Relaxed structures from a DFT study of interstitial Au in LaAlO3 (R-3c)

They can include metastable forms and reference structures, such as a clean host or a free molecule. Learned potentials proposed many of the starting structures, and made any amorphous part.

A periodic cell (Al40AuLa40O120, charge +2, atomic moments summing to 0.9 μB), relaxed in r2SCAN:
201
Lattice="-2.6844 -4.6495 13.1107 8.0532 7.7492 8.7405 -13.4219 1.5498 4.3702" pbc="T T T"
O 1.431 2.41 3.223
La -5.387 0.007 3.319
O -2.772 -0.028 3.344
La 0.026 0.012 3.301
O -1.249 2.183 3.287
Al -2.685 1.548 4.369
Al -8.051 1.551 4.376
O -4.124 0.919 5.447
O -2.581 3.122 5.415
La -0.026 3.088 5.438
O 2.773 3.127 5.396
La -2.672 -1.539 5.486
O -6.804 0.667 5.501
O -1.43 0.689 5.517
O -9.483 0.914 5.453
O 1.251 0.916 5.453
La -5.369 3.104 5.462
Al 2.632 4.618 6.471
Al -10.73 0.006 6.569
Al -5.374 0.005 6.558
Al 0.001 0.002 6.559
O 4.101 3.784 7.501
O -9.304 -0.675 7.608
O -3.934 -0.667 7.601
La -8.052 1.547 7.646
La -2.701 1.544 7.636
O -6.617 3.982 7.608
O -1.267 3.953 7.583
O -6.624 -0.912 7.659
O -1.258 -0.917 7.652
O -10.839 1.527 7.695
O -5.489 1.533 7.673
O -0.112 1.516 7.683
O -9.296 3.731 7.662
O -3.938 3.736 7.657
O 1.416 3.752 7.693
Al -8.059 -1.542 8.741
Al -2.689 -1.529 8.737
Al -10.735 3.101 8.741
Al -5.369 3.099 8.734
Al -0.076 3.059 8.707
Au 4.026 5.423 8.74
O -4.118 -2.144 9.817
O -13.294 0.02 9.815
La -10.73 0.01 9.836
O -7.944 0.032 9.798
La -5.38 0.027 9.823
O -2.563 0.018 9.804
La -0.014 -0.021 9.835
O -1.466 2.436 9.803
O -6.804 2.466 9.816
La -8.033 4.643 9.792
La -2.684 4.64 9.827
O -5.251 4.654 9.802
O -0.042 4.65 9.835
O 1.261 7.073 9.831
O 6.639 7.096 9.787
O -1.421 -2.409 9.868
O -4.129 2.223 9.875
O 1.2 2.211 9.92
O -9.489 2.252 9.897
O -1.428 6.903 9.874
O 3.953 7.064 9.979
La 2.212 4.341 10.222
Al -5.371 -3.013 10.897
Al -2.702 1.536 10.913
Al -8.052 1.551 10.925
Al -5.299 6.156 10.896
Al -0.067 6.242 10.954
Al 5.423 6.23 11.009
O -3.883 -3.761 11.93
O -10.865 -1.563 12.046
O -0.12 -1.568 12.046
La -13.388 -1.53 11.99
La -8.059 -1.52 12.012
La -2.67 -1.529 12.016
O -9.31 0.636 12.027
O -3.94 0.642 12.026
O 1.435 0.594 12.034
O -11.995 0.871 11.984
O -6.616 0.86 11.97
O -1.262 0.859 11.983
La -10.743 3.085 12.02
La -5.359 3.082 12.014
O -2.781 3.071 12.049
O -6.628 5.326 12.019
O 4.076 5.279 12.009
O -3.938 5.496 11.976
O -5.324 7.748 12.016
O -0.115 7.744 12.049
La -2.68 7.76 12.023
O -5.478 -1.57 12.056
O -8.14 3.043 12.067
La -0.155 3.038 12.137
O 2.518 3.024 12.129
O -1.29 5.317 12.056
O 1.349 5.507 12.064
Al -10.739 0.001 13.113
Al -5.365 -0.002 13.107
Al 0.006 -0.021 13.113
Al -8.003 4.554 13.114
Al -2.702 4.657 13.121
Al 2.685 4.654 13.195
La -10.746 -3.081 14.205
La -5.363 -3.087 14.2
O -2.57 -3.066 14.167
O -7.965 -3.043 14.153
O -4.11 -0.872 14.236
O -12.164 -0.642 14.194
O -6.795 -0.636 14.193
O -1.425 -0.633 14.198
La -8.046 1.521 14.208
La -2.717 1.53 14.23
La 2.683 1.533 14.2
O -10.627 1.569 14.165
O -5.24 1.563 14.175
O 0.12 1.571 14.168
O -6.787 3.739 14.235
O -1.431 3.77 14.241
O 3.949 3.781 14.239
O -9.502 4.011 14.217
O -4.116 4.007 14.191
O 1.255 4.023 14.245
La -5.323 6.208 14.21
O -2.593 6.221 14.189
La -0.023 6.204 14.225
O 2.811 6.226 14.185
O -9.488 -0.86 14.25
O -7.83 6.141 14.279
O -4.099 8.446 14.267
Al -8.053 -1.551 15.295
Al -2.684 -1.552 15.291
Al -13.402 -1.536 15.308
Al -10.733 3.013 15.324
Al -5.368 3.095 15.296
Al -0.002 3.1 15.32
O -6.616 -2.252 16.324
O -11.975 -2.222 16.345
O -9.3 -2.465 16.405
O -14.639 -2.436 16.418
La -10.724 -0.026 16.397
O -8.16 -0.031 16.422
La -5.375 -0.011 16.385
O -2.811 -0.021 16.405
La -0.011 -0.011 16.365
O -6.617 2.176 16.394
O -1.256 2.178 16.395
O -9.302 2.407 16.354
O -3.937 2.435 16.356
O 1.421 2.417 16.352
La -8.051 4.636 16.4
O -5.501 4.637 16.406
O -0.136 4.627 16.433
O 5.25 4.628 16.423
La -2.686 4.652 16.401
La 2.687 4.666 16.391
O -3.936 6.84 16.406
O -6.608 7.093 16.377
Al 2.686 1.545 17.396
Al -16.029 -3.059 17.514
Al -8.045 1.542 17.479
Al -2.688 1.548 17.477
Al -5.364 6.201 17.483
O -10.615 -1.532 18.547
O -7.915 3.122 18.529
O 2.853 3.176 18.461
La -13.404 -1.543 18.585
O -12.17 0.667 18.62
O -6.8 0.675 18.612
O -1.444 0.656 18.584
O -9.481 0.913 18.562
O -4.115 0.909 18.555
O 1.295 0.92 18.582
La -5.366 3.097 18.561
O -2.55 3.112 18.555
La 0 3.113 18.561
O -4.115 5.314 18.605
O 1.25 5.342 18.607
O -6.796 5.571 18.566
O -1.434 5.573 18.567
Al -8.05 4.648 19.642
Al -10.731 -0.005 19.662
Al -5.375 -0.006 19.652
Al -2.683 4.654 19.664
La 3.16 1.859 20.368
La -8.028 1.545 20.736
O -0.221 1.608 20.682
O -9.306 3.725 20.717
O 1.451 3.738 20.745
O -6.62 3.979 20.72
O -1.264 4.011 20.726
O -10.862 1.523 20.776
O -5.458 1.528 20.772
La -2.728 1.541 20.751
O -3.935 3.742 20.77
Al -5.349 3.092 21.84
Al -0.049 3.194 21.847
La -7.896 4.71 22.824
O -9.4 2.242 22.897
O -6.761 2.432 22.905
O -5.271 4.678 22.912

A periodic cell (Al16AuLa16O48, charge +1), relaxed in r2SCAN with forces of up to 0.19 eV/Å left:
81
Lattice="-5.3688 3.0997 8.7405 -5.3688 -3.0997 -8.7405 0 -6.1993 8.7405" pbc="T T T"
La -5.339 -3.091 -5.488
O -6.673 -2.692 -3.602
O -5.152 -4.686 -3.235
O -3.984 -2.214 -3.215
Al -5.352 -3.145 -2.225
O -6.798 -3.886 -1.19
La -5.357 -6.156 -1.108
La -2.72 -1.528 -1.1
O -4.086 -3.787 -0.998
O -5.35 -1.614 -0.98
La -8.521 -1.805 -0.74
Al -2.704 -4.624 -0.04
O -5.276 -7.695 1.039
O -6.655 -5.426 1
O -3.968 -0.802 0.963
O -7.972 -3.11 1.143
La -5.368 -3.068 1.076
O -2.538 -3.078 1.089
O -9.423 -0.769 1.125
O -3.971 -5.335 1.155
O -6.688 -0.707 1.166
O -1.317 -0.682 1.192
Al -5.368 -6.177 2.105
Al -2.705 -1.496 2.166
Al -8.043 -1.527 2.252
O -4.08 -2.331 3.144
O -6.726 -6.994 3.19
O -3.989 -6.937 3.233
O -5.438 -4.593 3.215
La -2.59 -4.566 3.174
O -9.44 -2.37 3.204
O -2.905 0.044 3.204
La -8.043 -4.633 3.283
O -8.136 -0.009 3.319
La -5.366 0.039 3.253
O -6.755 -2.276 3.358
O -1.386 -2.259 3.362
Al -5.362 -3.007 4.338
Al -7.987 1.539 4.342
Al -2.697 1.514 4.312
Al -10.707 -3.079 4.398
La -4.891 -5.901 5.098
O -8.061 -6.092 5.339
O -3.885 -3.796 5.32
O -2.531 -6.128 5.384
O -9.327 -3.918 5.357
O -5.254 -1.503 5.429
La -2.688 -1.532 5.444
O -6.648 0.794 5.389
O -6.614 -3.818 5.547
La -8.055 -1.547 5.465
O -1.251 -3.793 5.574
O -3.963 0.832 5.6
Al -5.426 -0.013 6.528
Au -6.705 -6.951 6.55
Al -8.06 -4.557 6.584
Al -2.618 -4.591 6.571
O -4.08 -5.436 7.498
O -6.795 -0.808 7.524
O -9.425 -5.49 7.575
O -8.259 -3.017 7.592
O -1.394 -5.398 7.708
La -5.355 -3.071 7.652
O -2.791 -3.101 7.671
O -5.512 1.525 7.714
O -4.159 -0.808 7.779
O -6.738 -5.01 7.961
Al -5.346 -6.116 8.787
Al -0.055 -6.143 8.757
Al -2.681 -1.598 8.76
O -6.655 -2.344 9.735
La -8.073 -4.611 9.848
La -2.676 -4.643 9.843
O -5.137 -4.646 9.894
La -5.453 -0.038 9.925
O -3.961 -2.273 9.957
Al -5.337 -3.108 10.933
O -6.726 -3.922 11.907
O -5.506 -1.526 12.01
O -4.076 -3.801 12.138
La -5.323 -3.072 14.202

A periodic cell (Al40AuLa40O120, charge +1), relaxed in r2SCAN:
201
Lattice="-2.6844 -4.6495 13.1107 8.0532 7.7492 8.7405 -13.4219 1.5498 4.3702" pbc="T T T"
O -1.326 2.203 3.219
La -5.363 0.017 3.282
O -2.855 -0.006 3.298
La -0.001 0.003 3.272
O 1.356 2.447 3.347
Al -8.058 1.558 4.375
Al -2.692 1.552 4.373
La -2.65 -1.533 5.432
O -6.721 0.688 5.402
O -1.369 0.663 5.412
La -5.385 3.095 5.447
O -9.42 0.893 5.523
O -4.049 0.885 5.523
O 1.326 0.869 5.519
O 2.931 3.014 5.505
O -7.887 3.104 5.457
O -2.533 3.09 5.455
La -0.017 3.053 5.451
Al -5.372 0.023 6.546
Al -2.743 4.598 6.525
Al 2.702 4.559 6.508
Al -10.745 0.005 6.56
Al -0.003 0 6.561
O -1.332 -0.888 7.587
O -6.7 -0.849 7.558
La -2.697 1.54 7.647
O -10.922 1.556 7.639
La -8.06 1.57 7.639
O -9.385 3.764 7.578
O -4.054 3.761 7.572
O 1.329 3.775 7.603
La 5.338 6.203 7.645
O -9.379 -0.65 7.7
O -4.02 -0.699 7.693
O -5.527 1.539 7.663
O -0.181 1.529 7.655
O -1.429 3.851 7.743
O -6.707 3.963 7.696
O 4.069 3.96 7.669
O 2.687 6.103 7.773
La -0.481 5.94 8.025
Al -8.049 -1.466 8.719
Al -2.668 -1.542 8.749
Al -10.733 3.088 8.74
Al -5.385 3.092 8.729
Al 8.047 7.746 8.746
Al -0.005 3.015 8.759
O -6.624 -2.301 9.736
O -1.347 -2.414 9.782
O -13.268 0.009 9.833
La -10.75 0.018 9.832
O -7.872 0.021 9.824
La -5.357 0.011 9.831
O -2.527 0.01 9.815
La 0.005 -0.02 9.839
O -9.402 2.182 9.753
O 1.326 2.2 9.777
O -4.033 2.25 9.785
La -8.034 4.629 9.839
La 2.687 4.642 9.837
O -5.223 4.66 9.824
O 3.997 6.885 9.814
O -4 -2.211 9.905
O -6.721 2.438 9.891
O -1.354 2.399 9.921
O 0.111 4.605 9.892
O -1.478 6.859 9.923
O 1.264 7.087 9.856
O 6.679 7.102 9.891
La -2.803 4.556 9.957
Al -2.682 1.527 10.932
Al -8.051 1.55 10.917
Al -5.39 6.215 10.935
Al 5.366 6.203 10.922
Al -5.311 -3.048 10.954
Al -0.002 6.209 11.009
O -0.167 -1.554 12.022
La -13.443 -1.529 12.01
O -10.984 -1.464 11.973
La -8.035 -1.503 12.028
O -5.52 -1.54 12.022
La -2.67 -1.544 12.031
O -9.38 0.682 11.959
O -4.005 0.665 11.955
O 1.366 0.657 11.954
La -10.727 3.082 12.015
O -8.208 3.091 12.016
La -5.404 3.082 12.047
O -2.86 3.097 12.027
La -0.004 3.079 12.014
O 2.518 3.094 12.009
O -6.669 5.296 11.981
O -1.291 5.288 12.03
O 4.07 5.29 11.969
O -3.981 5.539 12.042
O 1.4 5.557 12.041
O -5.546 7.742 12.04
O -0.168 7.749 12.05
La -2.705 7.76 12.04
O -4.005 -3.775 12.066
O -12.073 0.918 12.095
O -6.685 0.887 12.065
O -1.332 0.862 12.076
Al -10.743 0.012 13.109
Al -5.361 -0.001 13.105
Al 0.005 -0.008 13.104
Al -8.054 4.649 13.106
Al 2.685 4.648 13.081
Al -2.685 4.651 13.138
O -9.409 -0.897 14.131
O -4.046 -0.906 14.121
La -10.755 -3.071 14.228
La -5.348 -3.094 14.219
O -2.509 -3.103 14.206
O -10.553 1.544 14.209
La -8.053 1.549 14.205
La -2.692 1.532 14.197
O 0.168 1.55 14.169
La 2.705 1.537 14.178
O -5.197 1.557 14.179
O -1.4 3.742 14.178
O -6.747 3.765 14.17
O 3.981 3.76 14.177
O -9.423 3.994 14.244
O 1.291 4.011 14.189
O -7.895 6.214 14.181
La -5.379 6.204 14.206
O -2.519 6.205 14.21
La 0.004 6.219 14.205
O 2.86 6.202 14.191
O -4.059 8.408 14.159
O -7.81 -3.112 14.292
O -12.09 -0.664 14.271
O -6.728 -0.653 14.258
O -1.353 -0.675 14.254
O -4.07 4.009 14.25
Al 0.002 3.09 15.21
Al -2.688 -1.553 15.287
Al -13.426 -1.545 15.303
Al -8.05 -1.546 15.302
Al -10.732 3.095 15.289
Al -5.366 3.096 15.296
O -14.754 -2.435 16.339
O -9.384 -2.425 16.335
O -2.928 0.012 16.298
O -6.679 2.199 16.328
O 1.479 2.44 16.296
O -0.111 4.694 16.327
La 2.804 4.743 16.261
O -3.999 6.854 16.345
La -10.741 0 16.384
O -8.229 0.004 16.382
La -5.391 -0.004 16.368
La 0.018 -0.029 16.361
O -1.264 2.213 16.363
O -9.364 2.44 16.43
O -3.997 2.415 16.405
La -8.045 4.644 16.384
O -5.527 4.635 16.408
O 5.223 4.639 16.395
La -2.687 4.658 16.382
O -6.676 7.084 16.419
O -12.074 -2.217 16.454
O -6.692 -2.194 16.467
Al -2.697 1.478 17.413
Al 2.746 1.502 17.443
Al -8.047 1.553 17.473
Al -5.368 6.2 17.483
La 0.48 3.357 18.195
O -1.359 0.334 18.291
O -2.687 3.196 18.446
O -12.086 0.667 18.505
O -6.732 0.675 18.523
O -7.876 3.107 18.55
O 2.861 3.136 18.52
O -4.069 5.339 18.55
La -13.419 -1.549 18.574
O -9.406 0.885 18.621
O 1.298 0.909 18.571
La -5.338 3.096 18.573
O -1.329 5.524 18.616
O -6.753 5.552 18.607
O -4.034 0.859 18.657
Al -10.734 -0.005 19.656
Au -1.342 2.325 19.665
Al -8.032 4.633 19.654
Al -2.702 4.74 19.71
O -10.871 1.533 20.749
O -9.309 3.726 20.718
O 1.35 3.79 20.672
La -8.057 1.528 20.751
O -5.546 1.514 20.809
O -3.982 3.74 20.758
O -6.658 3.986 20.775
O -1.325 4.317 21.038
Al -5.43 3.147 21.887
Al 0.013 3.172 21.916
O -9.448 2.213 22.925
O -6.797 2.473 22.982
La -8.049 4.669 22.95
O -5.236 4.667 22.951

A periodic cell (Al16AuLa16O48, charge +1), relaxed in r2SCAN with forces of up to 0.17 eV/Å left:
81
Lattice="-5.3688 3.0997 8.7405 -5.3688 -3.0997 -8.7405 0 -6.1993 8.7405" pbc="T T T"
La -5.366 -3.136 -5.524
Al -2.759 -1.579 -4.419
O -6.633 -2.514 -3.494
O -5.226 -4.701 -3.205
O -3.952 -2.338 -3.2
Al -5.371 -3.102 -2.219
O -6.762 -3.937 -1.159
O -5.566 -1.479 -1.201
La -5.402 -6.196 -1.096
La -2.691 -1.564 -1.077
O -4.106 -3.707 -0.928
La -7.95 -1.911 -0.791
Al -2.682 -4.574 0.026
Al -0.021 -0.025 -0.008
O -4.005 -0.894 0.928
O -5.14 -7.765 1.036
O -6.641 -5.517 0.963
O -9.359 -0.902 1.002
La -5.338 -3.16 1.139
O -2.529 -3.111 1.133
O -6.69 -0.804 1.138
O -3.968 -5.352 1.226
O -7.919 -3.205 1.186
O -1.306 -0.76 1.16
Al -5.402 -6.273 2.154
Al -8.061 -1.557 2.23
Al -2.704 -1.579 2.165
O -6.766 -7.38 2.841
O -4.106 -2.433 3.147
La -8.102 -4.627 3.248
La -2.745 -4.622 3.245
O -9.451 -2.353 3.206
O -2.927 -0.114 3.223
O -8.166 0.017 3.229
O -5.568 -4.698 3.28
La -5.376 -0.02 3.259
O -4.133 -6.961 3.37
O -6.77 -2.254 3.397
O -1.394 -2.288 3.383
Al -2.626 1.393 4.174
Al -10.718 -3.091 4.392
Al -5.375 -3.086 4.375
O -7.395 -6.288 4.744
O -3.965 -3.91 5.343
O -6.659 0.764 5.31
O -9.258 -3.824 5.396
La -2.678 -1.547 5.422
La -8.053 -1.447 5.44
La -5.25 -6.192 5.483
O -2.691 -6.221 5.47
O -1.29 -3.891 5.531
O -5.201 -1.513 5.465
O -3.888 0.748 5.548
O -6.596 -3.706 5.605
Au -8.633 -6.278 6.224
Al -5.339 0.043 6.543
Al -2.721 -4.625 6.56
Al -7.906 -4.196 6.658
O -6.768 -0.732 7.546
O -4.116 -5.406 7.576
O -2.797 -3.09 7.606
O -5.487 1.582 7.601
O -1.443 -5.407 7.713
O -9.522 -5.292 7.712
La -5.307 -3.02 7.68
O -8.242 -2.878 7.677
O -6.765 -5.154 7.805
O -4.086 -0.758 7.815
Al -5.412 -6.188 8.722
Al -2.676 -1.658 8.776
O -6.631 -2.356 9.718
La -2.729 -4.731 9.759
La -8.077 -4.641 9.833
O -5.283 -4.722 9.905
O -3.961 -2.376 9.913
La -5.398 -0.009 9.863
Al -5.367 -3.13 10.91
O -6.839 -3.845 11.93
O -5.467 -1.544 12.004
O -4.134 -3.897 12.122
La -5.745 -3.101 14.017

A periodic cell (Al16AuLa16O48, charge -1), relaxed in r2SCAN with forces of up to 0.17 eV/Å left:
81
Lattice="-5.3688 3.0997 8.7405 -5.3688 -3.0997 -8.7405 0 -6.1993 8.7405" pbc="T T T"
La -5.306 -3.035 -5.519
Al -5.348 -6.096 -4.371
O -4.036 -2.253 -3.364
O -5.356 -4.577 -3.263
O -6.726 -2.282 -3.147
Al -5.255 -3.051 -2.177
O -3.864 -3.759 -1.191
O -5.261 -1.497 -1.089
La -2.601 -1.478 -1.126
La -8.016 -1.431 -1.063
La -5.28 -6.155 -1.043
O -6.543 -3.844 -0.979
Al -8.005 -4.581 0.048
O -4.019 -5.498 0.844
O -1.323 -0.668 0.905
O -5.31 -7.69 1.031
La -5.303 -2.967 1.01
O -6.689 -0.717 1.045
O -8.073 -3.021 1.076
O -2.64 -3.008 1.05
O -9.399 -0.746 1.141
O -3.984 -0.682 1.089
O -6.753 -5.385 1.197
Al -2.503 -1.421 2.046
Al -7.991 -1.509 2.19
Al -5.373 -6.03 2.307
O -4.667 -4.236 2.728
O -1.104 -2.193 3.085
O -6.609 -7.315 3.154
O -3.932 -6.844 3.229
La -8.234 -4.566 3.234
La -2.525 -4.591 3.249
O -6.658 -2.407 3.211
O -2.575 0.041 3.212
La -5.423 0.307 3.211
O -7.948 0.081 3.254
O -9.26 -2.272 3.388
Au -4.068 -1.993 3.728
O -6.216 -5.228 3.872
Al -8.004 -7.727 4.331
Al -5.626 -3.617 4.281
Al -2.66 -7.657 4.361
O -1.473 -3.71 5.331
O -4.048 0.839 5.344
La -7.934 -1.481 5.449
O -8.112 -6.192 5.488
O -2.626 -6.158 5.486
O -4.236 -4.041 5.511
O -6.896 -3.637 5.532
O -6.72 0.852 5.493
La -5.302 -6.312 5.582
O -9.532 -3.883 5.56
O -5.443 -1.481 5.621
La -2.441 -1.358 5.728
Al -8.034 -4.6 6.547
Al -2.673 -4.583 6.521
Al -5.299 0.087 6.531
O -1.188 -5.281 7.519
La -5.358 -3.026 7.544
O -6.597 -5.367 7.579
O -7.956 -3.03 7.641
O -2.644 -3.009 7.625
O -3.867 -0.614 7.609
O -5.252 1.66 7.586
O -9.244 -5.381 7.725
O -3.888 -5.384 7.715
O -6.581 -0.654 7.748
Al -10.663 -6.107 8.702
Al -5.297 -6.106 8.744
Al -8.002 -1.479 8.715
O -5.384 -4.568 9.821
La -2.582 -4.581 9.841
La -8.078 -4.513 9.804
O -4.065 -2.215 9.754
La -5.313 0.078 9.773
O -6.719 -2.259 9.863
Al -5.341 -3.009 10.859
O -3.956 -3.798 11.921
O -5.324 -1.477 12.007
O -6.632 -3.774 12.053
La -5.317 -3.034 14.215

A periodic cell (Al40AuLa40O120, charge -1), relaxed in r2SCAN:
201
Lattice="-2.6844 -4.6495 13.1107 8.0532 7.7492 8.7405 -13.4219 1.5498 4.3702" pbc="T T T"
O -2.52 0.175 3.108
La -5.462 0.233 3.25
O 1.449 2.435 3.249
La 0.03 0.035 3.288
O -1.219 2.364 3.423
Al -8.081 1.559 4.401
Al -2.661 1.577 4.364
O -4.092 0.822 5.347
O -9.509 0.824 5.383
O 1.249 0.852 5.4
O -6.799 0.71 5.509
O -8.029 3.056 5.527
La -5.367 3.121 5.49
O -2.663 3.082 5.516
La 0.004 3.104 5.487
O 2.749 3.082 5.503
O -1.397 0.735 5.568
La -2.48 -1.42 5.751
Al 2.681 4.657 6.544
Al -10.73 -0.007 6.58
Al -5.344 0.029 6.567
Al 0.065 0.041 6.607
O -9.275 -0.644 7.616
O -10.783 1.575 7.629
O -5.383 1.614 7.569
O -6.6 3.982 7.62
O -1.244 3.968 7.59
O 4.13 4.016 7.6
La 5.375 6.211 7.622
O -3.882 -0.581 7.667
La -8.048 1.53 7.66
La -2.678 1.614 7.692
O -0.019 1.577 7.677
O 1.441 3.823 7.726
O -6.62 -0.771 7.793
O -1.208 -0.846 7.781
O -9.28 3.77 7.763
O -3.919 3.843 7.757
Al -5.371 3.09 8.746
Al -8.069 -1.542 8.768
Al -2.701 -1.544 8.811
Al -10.727 3.097 8.764
Al 0.012 3.113 8.763
O 6.657 7.042 9.641
O -6.807 2.341 9.714
La 2.699 4.711 9.729
O -4.156 -2.242 9.754
La -5.39 -0.011 9.842
O -1.46 2.399 9.783
La -8.058 4.635 9.841
La -2.706 4.684 9.837
O -0.029 4.664 9.818
O 4.007 6.931 9.791
O 1.287 7.018 9.804
O -1.479 -2.49 9.88
O -13.372 -0.001 9.902
La -10.728 0.012 9.856
O -8.018 -0.037 9.912
O -2.614 -0.043 9.919
La 0.039 0.004 9.898
O -9.5 2.2 9.898
O -4.133 2.182 9.861
O 1.252 2.277 9.947
O -5.312 4.603 9.888
O -1.434 6.898 9.898
Al 5.53 6.289 10.798
Al -5.377 -3.084 10.913
Al -2.731 1.521 10.937
Al -8.045 1.551 10.927
Al -5.378 6.195 10.931
Al 0.003 6.169 10.943
Al 2.642 1.643 11.05
O 3.339 3.517 11.494
O 1.336 0.283 11.924
O -8.031 3.152 11.905
O -3.916 -3.73 11.962
O -10.832 -1.523 12.031
La -8.055 -1.532 12.024
O -5.449 -1.505 11.976
La -2.703 -1.543 12.044
O -11.958 0.889 11.989
O -6.612 0.909 11.986
O -1.3 0.864 12.016
La -5.386 3.098 12.032
O -2.808 3.133 11.972
La -0.259 3.11 11.983
O 1.343 5.304 12.005
O -3.939 5.553 11.984
La -2.679 7.734 12.037
O -5.42 7.772 11.95
O 0.014 7.753 12.01
O -0.224 -1.66 12.085
La -13.4 -1.562 12.066
O -9.282 0.715 12.114
O -3.955 0.714 12.112
La -10.705 3.102 12.071
O -6.602 5.365 12.095
O -1.308 5.398 12.104
Au 3.981 5.69 12.474
O 1.772 2.438 12.592
Al 2.363 4.053 13.043
Al -0.041 -0.06 13.131
Al -10.738 0.02 13.136
Al -5.391 0.013 13.12
Al -8.037 4.652 13.093
Al -2.725 4.662 13.141
O -9.431 3.767 13.963
O -6.825 -0.702 14.119
O -4.151 3.939 14.121
La -5.368 -3.085 14.178
O -9.511 -0.892 14.248
O -12.209 -0.691 14.177
O -1.48 -0.726 14.159
O -10.664 1.535 14.227
La -2.7 1.522 14.232
La -8.114 1.602 14.209
O 3.779 3.581 14.227
O -6.782 3.764 14.237
O -7.958 6.194 14.208
La -5.352 6.195 14.19
La 0.061 6.198 14.22
O -8.017 -3.098 14.251
O -2.64 -3.135 14.261
O -4.146 -0.892 14.256
La 2.66 1.347 14.343
O -0.02 1.45 14.318
O -5.308 1.515 14.269
O -1.508 3.726 14.262
O 1.113 4.047 14.333
O -2.657 6.164 14.274
O -4.13 8.398 14.274
O 2.644 6.188 14.416
Al -13.459 -1.579 15.325
Al -8.055 -1.487 15.283
Al -2.692 -1.541 15.318
Al -5.353 3.098 15.299
Al -0.051 3.07 15.335
O -11.986 -2.253 16.345
O -6.633 -2.19 16.35
O -8.108 0.069 16.337
La 2.643 4.663 16.318
O 5.254 4.684 16.338
O -6.475 7.136 16.256
La -10.74 -0.025 16.374
La -5.37 0.018 16.392
La -0.032 -0.006 16.41
O -2.734 0.054 16.355
O -3.931 2.444 16.364
O 1.421 2.416 16.391
O -9.349 2.463 16.415
La -7.94 4.613 16.379
O -5.363 4.686 16.365
La -2.682 4.661 16.406
O -0.133 4.67 16.432
O -14.659 -2.48 16.465
O -9.317 -2.322 16.483
O -6.619 2.293 16.48
O -1.258 2.268 16.514
O -3.864 6.91 16.542
Al 2.671 1.544 17.512
Al -8.061 1.558 17.494
Al -2.693 1.56 17.5
Al -5.352 6.223 17.486
O -9.482 0.782 18.532
O -4.137 0.851 18.504
O 1.228 0.854 18.515
O -6.855 5.526 18.482
O -1.48 5.529 18.543
La -13.444 -1.565 18.588
O -6.811 0.652 18.615
O -1.462 0.655 18.627
La -5.372 3.108 18.59
O -2.636 3.085 18.636
La -0.002 3.118 18.577
O 2.751 3.065 18.632
O 1.224 5.311 18.618
O -12.205 0.625 18.672
O -7.956 3.038 18.659
O -4.168 5.312 18.668
Al -10.753 -0.058 19.705
Al -5.369 0.006 19.666
Al -8.094 4.636 19.65
Al -2.697 4.661 19.688
O -5.415 1.584 20.728
O -0.081 1.613 20.693
O -6.609 4.023 20.723
O -10.81 1.515 20.794
La -8.046 1.541 20.776
La -2.688 1.554 20.767
O 1.425 3.852 20.814
O -1.264 4.007 20.755
O -9.291 3.768 20.859
O -3.928 3.806 20.854
Al 0.012 3.126 21.841
Al -5.375 3.109 21.859
O -6.812 2.37 22.851
La -8.077 4.64 22.945
La -2.709 4.652 22.939
O -9.502 2.192 22.992
O -5.308 4.628 22.974
Al -8.035 4.643 26.2

A periodic cell (Al16AuLa16O48, charge -1), relaxed in r2SCAN with forces of up to 0.12 eV/Å left:
81
Lattice="-5.3688 3.0997 8.7405 -5.3688 -3.0997 -8.7405 0 -6.1993 8.7405" pbc="T T T"
La -5.353 -3.068 -5.577
O -5.464 -4.667 -3.375
O -4.083 -2.366 -3.412
O -6.789 -2.353 -3.13
Al -5.33 -3.184 -2.229
La -5.513 -6.318 -1.427
O -3.837 -3.888 -1.32
La -8.051 -1.587 -1.15
O -5.23 -1.629 -1.083
La -2.614 -1.572 -1.139
O -6.555 -3.995 -1.011
Al -8.01 -4.685 -0.002
Al -5.278 -0.032 -0.023
Au -4.207 -5.911 0.851
O -1.359 -0.874 0.914
O -5.574 -7.889 1.013
O -8.132 -3.072 0.977
La -5.346 -3.064 0.996
O -2.741 -3.079 0.978
O -6.678 -0.837 1.011
O -9.377 -0.768 1.11
O -4.019 -0.736 1.138
O -6.84 -5.381 1.361
Al -8.021 -1.61 2.148
Al -2.648 -1.573 2.132
Al -5.616 -5.968 2.69
O -4.672 -4.297 2.75
O -6.649 -2.431 3.149
O -1.24 -2.395 3.082
La -2.539 -4.675 3.211
O -7.949 -0.039 3.235
O -6.699 -7.261 3.275
O -4.078 -6.963 3.274
La -8.229 -4.617 3.278
O -9.334 -2.352 3.274
La -5.291 -0.101 3.266
O -2.55 -0.063 3.266
O -3.916 -2.149 3.388
O -6.185 -5.065 4.096
Al -5.397 -3.289 4.283
Al -2.673 1.513 4.354
O -1.433 -3.865 5.317
O -4.059 0.759 5.336
O -8.179 -6.217 5.444
O -2.71 -6.231 5.4
La -2.732 -1.565 5.364
La -7.99 -1.547 5.406
O -5.379 -1.5 5.37
O -9.468 -3.865 5.485
O -4.097 -3.908 5.499
O -6.731 0.806 5.482
La -5.292 -6.378 5.617
O -6.821 -3.544 5.623
Al -2.706 -4.709 6.484
Al -8.028 -4.634 6.547
Al -5.31 -0.019 6.484
O -1.252 -5.517 7.421
O -3.888 -0.829 7.491
O -6.636 -5.525 7.559
La -5.351 -3.104 7.557
O -6.551 -0.742 7.644
O -5.207 1.518 7.592
O -3.934 -5.498 7.653
O -9.308 -5.43 7.672
O -2.584 -3.185 7.666
O -7.863 -3.138 7.71
Al -7.884 -1.481 8.606
O -5.407 -4.653 9.734
O -4.051 -2.322 9.743
La -7.848 -4.88 9.769
La -2.596 -4.655 9.845
O -6.635 -2.215 9.841
La -5.319 0.004 9.761
Al -5.343 -3.132 10.848
O -3.994 -3.949 11.9
O -6.69 -3.901 11.967
O -5.307 -1.612 12.033
Al -5.373 0.015 13.016
Al -8.056 -4.66 13.051
La -5.341 -3.181 14.129
Al -5.332 -3.122 17.404
